crystal & symmetry & theory & mean atomic volume [Å3/atom] & observed \\
\hline
SnSi3C4 & Cm & PET-MAD-S 1.6 (machine-learned potential) & 11.9 & - \\
Mo2WNbS8 & Pmm2 & GFN1-xTB (tight binding) & 17.1 & - \\
InYO3 & Pm & DFT-PBEsol & 12.8 & InYO3 (P63cm): volume = 13.86 Å³/atom (diffraction) \\
Y2O3 & R-3c & DFT (LDA) & 13.8 & Y2O3 (Ia-3): volume = 14.81 Å³/atom (diffraction) \\
alpha-Sn & Fd-3m & MACE-MPA-0 (machine-learned potential) & 35.8 & volume = 34.19 Å³/atom (diffraction) \\
MoWS4 & Cm & PBE+D3(BJ) & 17.3 & - \\
SiGe5N8 & Pm & PET-OMat-S (machine-learned potential) & 12.3 & - \\
B1 MgS & - & PET-OMat-S (machine-learned potential) & 17.8 & volume = 17.61 Å³/atom (diffraction) \\
WTeMo2O12 & I4mm & SevenNet-l3i5 (machine-learned potential) & 14.3 & - \\
Cu4Pt & R-3m & MACE-MPA-0 (machine-learned potential) & 13.0 & - \\
Cd2SnO4 & Pbam & SevenNet-l3i5 (machine-learned potential) & 13.3 & volume = 12.51 Å³/atom (diffraction) \\
Ni8PdPtCoFe & Pm & PET-OMat-S (machine-learned potential) & 11.7 & - \\
Nb3TaO10 & Pm & DFT-PBEsol & 13.9 & - \\
Sn2TiSe6 & C2/m & PBE+D3(BJ) & 23.9 & - \\
In4PAs2Sb & Cmmm & DFT-r2SCAN & 23.7 & - \\
PtSnS4 & C2/m & rev-vdW-DF2 & 21.1 & - \\
ZnCu3 & R-3m & MACE-MPA-0 (machine-learned potential) & 12.6 & - \\
Ga4InAs4Sb & R3m & PET-OMat-S+D3(BJ) (machine-learned potential) & 25.2 & - \\
FeCoNi & P3m1 & DFT-PBE & 11.2 & - \\
Cu2Cd & I4_1/amd & DFT-r2SCAN & 14.4 & - \\
InGaScAlO6 & Cm & MACE-MPA-0+D3(BJ) (machine-learned potential) & 11.8 & - \\
Ni8PdPtFe2 & Pm & PET-OMat-S (machine-learned potential) & 11.8 & - \\
MoGeSi & Cmmm & PET-MAD-S 1.6 (machine-learned potential) & 14.1 & - \\
CsK2RbI2Br2 & I-4m2 & vdW-DF & 46.5 & - \\